First-principles data

Sn4Si4C5Ge3 [Pm], B substituting for C (next to 2 Si and 2 Sn), 1 in 10 / GGA-PBEsol / near-Fermi-level density of states (DOS, window half-width ≈ 0.4 eV): 0.118 states/eV per atom
rock-salt CdO / GGA-PBEsol / atomic volume: 12.9 Å3/atom [lab value: volume = 12.94 Å³/atom (diffraction)]